{"formula": "BaCaH2O2At2", "sg": "Cm", "xc": "r2SCAN+D3(BJ)", "static relative permittivity": 8.3}
{"formula": "InAl4P4As", "sg": "R3m", "xc": "optB86b-vdW", "remark": "doubtful: it includes the strain energy of another functional's geometry", "ΔHf [eV/atom]": -0.51}
{"formula": "PtTe", "sg": "R-3m", "xc": "rVV10", "atomic volume [Å³/atom]": 24.4, "measured": "volume = 22.65 Å³/atom (diffraction)"}
{"formula": "TiMo2Sn", "sg": "Ama2", "xc": "PBEsol", "ΔHf [eV/atom]": -0.22}
{"formula": "Fe2Co2NiPt3", "sg": "Fmmm", "xc": "PBEsol", "net magnetic moment μ [Bohr magnetons per atom]": 1.38}
{"formula": "Sc6TaNbO2", "sg": "Fm-3m", "xc": "r2SCAN", "lowest zone-centre optic mode frequency (negative when imaginary) [cm^-1]": 57.02}
{"formula": "Ba2InPO6", "sg": "Fm-3m", "xc": "PBEsol", "ΔHf [eV/atom]": -2.32}
{"formula": "CaGe2Br6", "sg": "R-3m", "xc": "HSE06", "calculated energy gap [eV]": 2.93}